Calculated properties

[GGA-PBE] K2TaVO6 (#99): ΔHf = -2.4 eV per atom
[LDA] Ga2BiSe4 (#126): ΔHf = -0.5 eV per atom
[SevenNet-l3i5 (machine-learned potential)] Co2PdGe (Fm-3m): ΔHf = -0.1 eV per atom
[GGA-PBE] vanadium(V) oxide (#139) (remark: doubtful: it includes the strain energy of another functional's geometry): ΔHf = -2.1 eV per atom; vs measured: V2O5 (Pmmn): formation enthalpy -1600 kJ/mol (298 K)
[GGA-PBEsol] TiPtAl2 (#26): ΔHf = -0.6 eV per atom
[GGA-PBE] Sn3SeTe2 (#164): ΔHf = -0.3 eV per atom
[GGA-PBE] MgZn2Te3 (#25): ΔHf = -0.6 eV per atom
[GGA-PBEsol] NiAs-type chromium antimonide: ΔHf = 0.1 eV per atom; vs measured: formation enthalpy -5.999 kJ/mol, or -0.03109 eV/atom (powder, 298 K, high-temperature direct synthesis calorimetry)
[GGA-PBE] Ba2Hg3As2O2 (#139) (remark: doubtful: it includes the strain energy of another functional's geometry): ΔHf = -0.9 eV per atom
[MACE-MPA-0 (machine-learned potential)] Na2ZnO2 (#72): ΔHf = -1.5 eV per atom; vs measured: Na2ZnO2 (phase not stated): formation enthalpy -188 kcal/mol (298 K)
[PET-MAD-S 1.6 (machine-learned potential)] MgCd2PAs (#156): ΔHf = -0.3 eV per atom
[GGA-PBE] Ru2PdPtSi2 (#187): ΔHf = -0.3 eV per atom